Calculated properties

| Crystal | Space group | System | Theory | Remark | Highest-frequency Γ mode without LO–TO splitting [cm-1] | observed |
|---|---|---|---|---|---|---|
| Li2O | Fm-3m | +4.5% axial strain in the [001] direction | PBEsol+D3(BJ) | without LO-TO splitting | 576 | unstrained Li2O (antifluorite, Fm-3m): highest zone-centre phonon = 520 cm⁻¹ (powder, Raman spectroscopy) |
| BiLa2O2 | I4/mmm | - | HSE12s | without LO-TO splitting | 448 | - |
| CuAuF6 | R-3 | +4.5% [0001]/[11-20] shear strain | r2SCAN meta-GGA | without LO-TO splitting | 570 | - |
| Ru3TiC2N2 | I4/mmm | - | DFT (PBEsol) | without LO-TO splitting | 481 | - |
| alpha-B | R-3m | +2.4% biaxial strain in the (0001) plane, other dimensions held | DFT (PBEsol) | without LO-TO splitting | 1143 | - |
| ordered Cd0.2Zn0.8S0.4Te0.6 | R3m | +1.6% (10-10) biaxial strain, out-of-plane dimension fixed | r2SCAN meta-GGA | without LO-TO splitting | 309 | - |
| LaSrAsS | R3m | - | MACE-MPA-0 (machine-learned potential) | without LO-TO splitting | 204 | - |
| AlY2Mg | Fm-3m | - | DFT-LDA | without LO-TO splitting | 243 | - |
| Zn2SnBe2Te5 | Imm2 | - | DFT (PBEsol) | without LO-TO splitting | 489 | - |
| Pb2AuNi | P-3m1 | (10-10) in-plane biaxial strain of -1.2% | r2SCAN meta-GGA | without LO-TO splitting | 204 | - |
| ordered Cs0.5Na0.5CdSb | P-3m1 | - | r2SCAN meta-GGA | without LO-TO splitting | 166 | - |
| ordered Mg0.2Cd0.4Hg0.4Se | I-4m2 | -1.2% axial strain in the [110] direction | r2SCAN meta-GGA | without LO-TO splitting | 296 | - |
| Ti3N4 | R-3m | - | DFT (PBEsol) | without LO-TO splitting | 713 | - |
| ordered Si0.125Ge0.875 | P-4m2 | - | PET-MAD-S 1.6 (machine-learned potential) | without LO-TO splitting | 383 | - |
| Ag4CaP2 | Cmmm | 5 GPa | DFT (PBEsol) | without LO-TO splitting | 446 | - |
| InGa2AlAs4 | Amm2 | -3% uniaxial strain along [100] | DFT (PBEsol) | without LO-TO splitting | 356 | - |
| Cu2Pd3V | P4/mmm | - | DFT (PBEsol) | without LO-TO splitting | 276 | - |
| WTiCN | I4_1md | - | HSE06 hybrid DFT | without LO-TO splitting | 706 | - |
| GaFrO2 | I-42d | - | HSE06 hybrid DFT | without LO-TO splitting | 826 | - |
| ordered Sn0.25Si0.125Ge0.625 | Cm | +3% (001) biaxial strain, out-of-plane dimension fixed | DFT (PBEsol) | without LO-TO splitting | 342 | - |
| ThNF | R-3m | - | optPBE-vdW | without LO-TO splitting | 544 | - |
| Ba3SSe2 | Immm | - | DFT (PBEsol) | without LO-TO splitting | 177 | - |
| CuIr2Ru | P4/mmm | - | HSEsol | without LO-TO splitting | 258 | - |
| H2Cd2O3 | P-3m1 | - | rVV10 | without LO-TO splitting | 3631 | - |
| MoV6 | R-3 | (0001) in-plane biaxial strain of -3% | DFT (PBEsol) | without LO-TO splitting | 277 | - |
| purple plague (AuAl2) | Fm-3m | - | EAM (force field) | without LO-TO splitting | 191 | - |
| BePb3STe3 | R3m | - | HSE06 hybrid DFT | without LO-TO splitting | 565 | - |
| ZnCa3O4 | Cmmm | -2.4% axial strain in the [001] direction | DFT (PBEsol) | without LO-TO splitting | 522 | - |
| Sn2AsS | R-3m | -3.6% axial strain in the [11-20] direction | DFT (PBEsol) | without LO-TO splitting | 164 | - |
| Cs2MoOBr5 | I4mm | -1.5% biaxial strain in the (001) plane | r2SCAN meta-GGA | without LO-TO splitting | 976 | - |
| Na2PbBr4 | Cmmm | - | MACE-MPA-0 (machine-learned potential) | without LO-TO splitting | 168 | - |
| Ru5Ni | P-6m2 | at 20 GPa | DFT (PBEsol) | without LO-TO splitting | 316 | - |